Calculated properties

1. ordered Mg0.25Zn0.75S [P-43m], temperature: 300, mass of: Mg, mass: 65.4: Boltzmann equation in the hybrid HSE06, with Mg's mass set to 65.4 average κL at 300 K (HSE06 BTE, one element's mass modified) 27.99 W/mK, largest eigenvalue of the κl tensor at 300 K (Peierls–Boltzmann equation, HSE06, mass of one species rescaled) 27.99 W/mK, HSE06 Boltzmann-transport lattice thermal conductivity κl along the poorest-conducting direction at 300 K after mass substitution on one element 27.99 W/mK, lattice thermal conductivity anisotropy ratio κ_max/κ_min at 300 K (BTE, HSE06, one element's mass changed) 1.00, isotopically pure κ_lat at 300 K (orientational average, phonon BTE, HSE06, mass substitution on one element) 30.24 W/mK, mean relative phonon linewidth at 300 K (BTE, HSE06, one element's mass changed) 1.85 %
2. Ge1 Se3 Si1 [C2/m]: AMSET (on HSE06's bands) μe in the photodiode 107.2 cm²/(V s), photodiode hole mobility μh 20.9 cm²/(V s)
3. Hf3 Sc1 Zr2 (20-21) surface [P-62m]: r²SCAN workfunction 3.40 eV
4. B1 Fe6 Ge2 [P-62m]: r²SCAN largest atomic magnetic moment 2.51 μ_B, net magnetization 1.56 T, modulus of the electron spin polarization P(EF) 72 %, min(E_non-FM) − EFM 38 meV per magnetic atom
5. NaNd3Te4 [P63/mmc]: r2SCAN+rVV10 (remark: 4f moments left out) total magnetic moment per atom 0.00 μB per atom
6. C2 Ta1 V1 (10-14) surface [R-3m]: r²SCAN E_surf 1.52 J/m2
7. B2 Fe5 Y1 [Immm], j: 1.2, double counting: fixed, bands: r2scan, kelvin: 600: r2SCAN+DMFT at 600 K with J = 1.2 eV and a fixed double counting relative change in resistivity for a tenfold reduction in the assumed scattering rate 3 %, thermoelectric power factor S²σ of the paramagnetic phase at 600 K from DMFT 0.0 μW/(cm K²), paramagnetic-state electron thermal conductivity at 600 K from dynamical mean-field theory 10.7 W/mK
8. Cu2 Ge1 Mg1 Te4 [I-42m]: AMSET without the carriers' screening of phonons (r2SCAN's bands fitted to HSE06's, with spin-orbit coupling) hole mobility at 600 K (AMSET) 145 cm²/(V s), (S²σ)_max for hole doping (AMSET, T = 600 K) 34.2 μW/(cm K²), AMSET thermopower at 600 K for 10¹⁹ cm⁻³ hole doping 353 μV K⁻¹, p-type zT_max at 600 K for an assumed κ_lat 1.17, μh (AMSET, 600 K, second-best axis) 135 cm²/(V s), Fröhlich scattering rate for holes in the pristine material at 600 K 22.0 per ps
9. Hf1 Mo1 Si1 (102) surface [Pnma]: r2SCAN+rVV10 E_surf 2.99 J/m2
10. Au3 In4 K1 [P4/mmm]: r2SCAN+rVV10 volume per atom 24.6 A^3/atom
11. Si2 Te1 [Cmcm]: rev-vdW-DF2 formation energy 0.04 eV/atom
12. Co1 Mn1 O12 V4 [C2/m]: r2SCAN+U, from the elastic constants longitudinal elastic wave velocity of the polycrystalline aggregate 5.41 km/s, polycrystalline transverse sound velocity 3.14 km/s, Debye temperature θD calculated from elastic constants 442 K
13. colquiriite-type LiCaCrF6: HSE06 phonon mean-free-path at a normalised accumulated thermal conductivity of 0.5 at 300 K (Peierls–Boltzmann equation, HSE06) 13.4 nm, relative contribution of four-phonon processes to the scattering of heat-carrying modes at 300 K, from the Boltzmann transport equation with HSE06 8.7 %, increase in lattice thermal conductivity on isotopic purification at 300 K (HSE06) 0.18 %
14. Ta2B (ditantalum boride) [I4/mcm]: r²SCAN volume per atom 13.6 A^3/atom; vs experiment: volume = 13.56 Å³/atom (diffraction)
15. Cd1 Hg1 Mg2 Se4 (102) surface [I-42m]: r²SCAN ionization potential (IP) 6.15 eV
16. Al4 Fe3 Mn1 [P4/mmm], NSP calculation: r²SCAN formation energy -0.01 eV/atom
17. MnWO4 (manganese tungstate) [P2/c], temperature: 300, mass of: W, mass: 96.0: Boltzmann equation in PET-OMat, on a structure that the potential relaxed and DFT didn't, with W's mass set to 96 orientationally averaged κph at T = 300 K from the BTE with a machine-learned force field and an artificial mass for one element 5.73 W/mK, κL along the highest-κL direction with one element's mass modified (BTE, MLIP, 300 K) 7.89 W/mK, phonon thermal conductivity κph in the lowest-κ direction at 300 K, from the Boltzmann equation with an ML potential and a modified mass for one element 4.29 W/mK, κ_lat anisotropy (max/min) at 300 K from the phonon BTE using an ML potential, with mass substitution on one element 1.84, average isotopically pure lattice thermal conductivity at 300 K (BTE, machine-learning potential, atomic mass of one element changed) 5.74 W/mK, MLIP-BTE average phonon linewidth normalized by frequency at 300 K with mass substitution on one element 1.84 %
18. Ca1 Ge7 Rh3 [R-3c]: r2SCAN+rVV10 volume per atom 16.7 A^3/atom
19. B2 Fe5 (111) surface [Cmmm]: r²SCAN workfunction 4.96 eV
20. Cs6RbS [C2/c]: r²SCAN shear modulus μ 1 GPa, Young's modulus of elasticity 2 GPa
21. Sb3 Sc4 Se1 [Cmmm]: Eliashberg theory (on r2SCAN's linear response, with PBEsol's spin-orbit correction) r2SCAN electronic specific heat coefficient γ, including any spin-orbit correction 6.62 mJ/(mol K²), anisotropic Migdal–Eliashberg critical temperature Tc (r²SCAN, SOC-corrected where applicable) 0.0 K, λe-ph 0.19, superconducting critical temperature Tc from the isotropic Eliashberg equations 0.0 K, λ⟨ω²⟩ (r2SCAN, with any SOC correction) 84 meV², α²F-weighted log-average phonon energy from r2SCAN, including any correction for SOC 18.7 meV
22. Ga1 S3 Sc4 (100) surface [I4/mmm]: r²SCAN E_surf 0.74 J/m2
23. Ag2 Ga1 In1 Se4 [I-4], start: r²SCAN, carriers: electrons: G0W0@r2SCAN, with spin-orbit coupling where it matters, at 300 K G0W0 electron density-of-states effective mass 0.11 m0
24. Sc2Zr3N4 [C2/m]: r²SCAN volume per atom 13.2 A^3/atom